PET-OMat-S (machine-learned potential) gives cubic ordered Cs0.5Rb0.5TlCl3 in F-43m, no. 216 a volume of 36.0 A^3/atom.
Experiment gives TaSi2 (P6422) a volume of 14.47 Å³/atom (diffraction). PBE+SOC gives tetragonal tantalum disilicide in I4/mmm, no. 139 a volume of 14.7 A^3/atom.
SevenNet-l3i5 (machine-learned potential) predicts that monoclinic ordered Hf0.5Ti0.5O2 in Pc, no. 7 (remark: doubtful) has a volume of 11.3 A^3/atom.
CHGNet 0.3.0 (machine-learned potential) predicts that SnGeSTe in R3m has a volume of 26.5 A^3/atom.
When unstrained TiSi2 (Fddd) is measured, the volume is 14.14 Å³/atom (diffraction). DFT (PBE) predicts that C54 titanium disilicide (+1.2% [010] uniaxial strain) has a volume of 14.3 A^3/atom.
GFN1-xTB (tight binding) gives trigonal ordered Sn0.25Si0.25Ge0.5 in P3m1, no. 156 (P3m1-ordered, unlike-pair fraction 17%) a volume of 25.6 A^3/atom.
DFT-LDA predicts that trigonal AlNbN2 in P-3m1, no. 164 ((0001) in-plane biaxial strain of -2.4%) has a volume of 9.0 A^3/atom.
MACE-MPA-0+D3(BJ) (machine-learned potential) gives hexagonal ordered W0.5Mo0.5STe in P-6m2, no. 187 a volume of 20.8 A^3/atom.
In the lab, unstrained SiC (P63mc) shows a volume of 10.34 Å³/atom (diffraction). DFT (PBEsol) predicts that wurtzite carborundum ((11-20) in-plane biaxial strain of +2%) has a volume of 10.8 A^3/atom.
DFT (PBEsol) predicts that MnCoNi6 in Pmm2 (+1% uniaxial strain along [010]) has a volume of 10.6 A^3/atom.
Tersoff (force field) predicts that orthorhombic GeSi5 in Pmma, no. 51 (-1.6% [010] uniaxial strain) has a volume of 20.3 A^3/atom.
SevenNet-l3i5 (machine-learned potential) predicts that monoclinic ordered SnGe0.5Si1.5N4 in Pm, no. 6 ((001) in-plane biaxial strain of +2.4%) has a volume of 13.3 A^3/atom.